DFT results

| crystal | space group | system | functional | remark | result | lab value |
|---|---|---|---|---|---|---|
| ordered GaP₀.₆Sb₀.₄ | R3m, no. 160 | - | HISS | - | computed smallest direct gap 0.787 eV | - |
| beta-dialuminium titanium pentaoxide | - | -2% [001] uniaxial strain | DFT-PBEsol | without LO-TO splitting | highest zone-center phonon 881 cm⁻¹ | - |
| GeS₂ (germanium disulphide) | Pa-3, no. 205 | - | r2SCAN+D3(BJ) | - | volume 18 Å³ per atom | GeS2 (I-42d): volume = 22.88 Å³/atom (diffraction) |
| rhenium vanadium boride (ReVB₂) | Amm2, no. 38 | - | DFT-HSE06 | - | density of states within about 0.2 eV of the Fermi level 0.356 states/eV per atom; mean Fermi velocity 6.002 10⁵ m/s; shear modulus (Hill average) 232.7 GPa; Young's modulus (Hill average) 572.8 GPa; Poisson's ratio (Hill average) 0.231; longitudinal speed of sound in a polycrystal 7.580 km/s | - |
| intermetallic ZrVRu₂ | P4/mmm, no. 123 | - | DFT-HSE06 | - | computed band gap 0.0 eV | - |
| wurtzite BP | P63mc | +0.8% uniaxial strain along [11-20] | GFN1-xTB (tight binding) | - | computed band gap 2.5 eV | unstrained BP (adamantine, F-43m): band gap = 2.0 eV (300 K) |
| intermetallic YSc₃Ag₄ | P4/mmm, no. 123 | - | AM05 | - | computed band gap 0.0 eV | - |
| intermetallic Ag₂In | Cmcm, no. 63 | - | DFT-r2SCAN | - | density of states within about 0.2 eV of the Fermi level 0.263 states/eV per atom | - |